[DFT-r2SCAN] rhombohedral NbKO₃, +2.25% shear strain between [11-20] and [1-100]: E(ε) − E(0) = 1.515 meV atom⁻¹, shearing stress (τ) = 1.616 GPa
[optB88-vdW] cubic TiC (remark: without LO-TO splitting): highest Γ-point phonon frequency = 508 cm-1
[r2SCAN+D3(BJ)] alpha-HgS: mean atomic volume = 24.2 Å³/atom [experiment: volume = 23.55 Å³/atom (diffraction)]
[TPSS] Al₅InNSb₅ [#156]: average DOS within approximately ±0.4 eV of the Fermi level = 0.117 states/eV per atom
[DFT-HSE06] CdZn5S6 [R3], +4.5% uniaxial strain along [11-20]: mean atomic volume = 21.2 Å³/atom
[r2SCAN+D4] Bi₄S₃Te₃ [#8]: hole effective mass (harmonic mean over directions) = 1.619 m0
[DFT-HSE06] Al₂PtIrMg₄ [#187], +1% biaxial strain in the (0001) plane: mean atomic volume = 17.7 Å³/atom
[DFT-r2SCAN] Sn₂Pb₃MgS₆ [#156]: calculated energy band gap = 0.16 eV
[HSE06+D3] C₂H₈BrN [#12], on the lattice of C2H8IN: effective mass of electrons = 0.86 m0
[DFT (LDA)] Bi₃AlNi₁₂ [#123]: average DOS within approximately ±0.4 eV of the Fermi level = 0.749 states/eV per atom
[PET-MAD-S 1.6 (machine-learned potential)] AgYHfMg [#99]: mean atomic volume = 22.9 Å³/atom
[DFT (LDA)] InAu₂Mg [#225]: average DOS within approximately ±0.2 eV of the Fermi level = 0.276 states/eV per atom, mean carrier speed at the Fermi energy = 12.84 10⁵ m/s
[DFT-PBEsol] ZnSiO₃ [#155], -1.5% biaxial strain in the (0001) plane, other dimensions held: mean distance to the closest neighbouring atom = 1.822 Å, shortest O–neighbor distance in the first coordination shell = 1.774 Å, first-shell O bond distance (max.) = 1.926 Å
[DFT-HSE06] SnLi₂GeS₄ [#8]: effective mass of electrons = 0.39 m0
[DFT-r2SCAN] Fe₆NO [#148]: mean atomic volume = 10.9 Å³/atom
[DFT-PBEsol] CaNaClBr₂ [#63]: lowest Γ-point phonon frequency excluding acoustic modes (imaginary reported as negative) = 28.13 cm-1
[PBEsol+SOC] NiCo [#164]: calculated energy band gap = 0.00 eV
[PET-MAD-S 1.6 (machine-learned potential)] triclinic CaGe₂O₅, +1% biaxial strain in the (010) plane: mean atomic volume = 11.5 Å³/atom [experiment: unstrained CaGe2O5 (P-1): volume = 11.35 Å³/atom (diffraction)]
[DFT-r2SCAN] Ni₂CoRu₅ [#139]: unit-cell parameter a = 5.232 Å, c-axis length = 7.349 Å, mass density = 11.25 g/cm³, mean distance to the closest neighbouring atom = 2.607 Å, shortest Ni–neighbor distance in the first coordination shell = 2.607 Å, first-shell Ni bond distance (max.) = 2.616 Å
[DFT (LDA)] Mo₃Sb₇ [#229], +2% uniaxial strain along [001], other dimensions held: average DOS within approximately ±0.4 eV of the Fermi level = 0.829 states/eV per atom
[r2SCAN+D3(BJ)] C7H8Cl2O4 [C2] (remark: doubtful): effective mass of electrons = 4.95 m0
[PET-OMat-S (machine-learned potential)] Sn₃Y₂Si₂ [#12]: Voigt–Reuss–Hill shear modulus = 18.30 GPa, Young's modulus (Voigt–Reuss–Hill average) = 49.64 GPa, Hill-averaged Poisson ratio = 0.356, polycrystalline P-wave velocity = 3.713 km s⁻¹, polycrystalline transverse sound velocity = 1.756 km s⁻¹, Θ_D (elastic) = 205.2 K
[DFT-HSE06] Zn₃Pd₁₂Cr [#123]: magnetic moment per atom = 0.07 μB per atom
[DFT-r2SCAN] CsAgC2 [P42/mmc]: hole effective mass (harmonic mean over directions) = 1.195 m0, median optical excitation energy = 6.909 eV